Simulation summary

Calculations on chromium niobium molybdenum nitride (Cr2NbMoN4) [#156] with PBEsol yield a N(E) within ~0.2 eV of E_F of 0.491 states/eV per atom. Calculations on BN [#216] with rev-vdW-DF2 yield an enthalpy of formation of -1.36 eV/atom. In experiments on it, the formation enthalpy is -266.9 kJ/mol, or -1.383 eV/atom (powder, 298.15 K, fluorine bomb calorimetry). Calculations on an atomically thin sheet of BiInSeTe2 with RPBE (remark: doubtful) yield an E_vac − E_CBM of 4.22 eV. With PBE, we obtain for vanadium nickel carbide (V3NiC3) [#63] a cell length a of 3.042 angstrom, a lattice parameter b of 7.903 angstrom and a lattice parameter c of 10.17 angstrom. Calculations on Zn2SSe [#156] with PBEsol yield a lowest ω_opt(Γ) (< 0 if imaginary) of 35.62 cm⁻¹ and a one-third of the trace of the high-frequency dielectric tensor of 6.710. With PET-OMAD-S (machine-learned potential), we obtain for Ni3Au2Cd3 [Pmmm] (+1.6% biaxial strain in the (001) plane, other dimensions held) (remark: without LO-TO splitting) a top zone-centre optical mode of 193 cm⁻¹. Calculations on Sn5S9Se [#156] with PBE+D3(BJ) yield an enthalpy of formation of -0.51 eV/atom. With optB86b-vdW, we obtain for NiAs-type MoN [#194] a N(E) within ~0.2 eV of E_F of 0.471 states/eV per atom and an average Fermi velocity of 6.890 10⁵ m/s. With RPBE, we obtain for an atomically thin sheet of Bi4Te3Se3 an E_vac − E_CBM of 4.51 eV. With r²SCAN, we obtain for an atomically thin sheet of manganese iodide (MnI2) (remark: not the ground state) an ionization energy of 5.66 eV. With r2SCAN+SOC, we obtain for Pd4SiGe3 [#11] a volume of 15.8 Å3/atom. Calculations on Zn2Cl3Br [#187] with PBEsol yield a calculated minimum direct band gap of 0.847 eV. Calculations on monoclinic WO3 [#14] with PBE yield an enthalpy of formation of -2.17 eV/atom. When WO3 (P21/c) is measured, the formation enthalpy is -842.7 kJ/mol, or -2.184 eV/atom (monoclinic, 298 K). With r2SCAN+D3(BJ), we obtain for As2Se3 [C2/m] an avg. 1NN shell distance (Se site) of 2.718 angstrom. Calculations on KN3 [P4/mmm] with HSE06@PBE yield a calculated bandgap energy of 4.80 eV. Calculations on TaVCo4 intermetallic [#216] (in the TaNbCo4 lattice) with PBE (remark: doubtful) yield a largest on-site spin moment of 0.342 μB.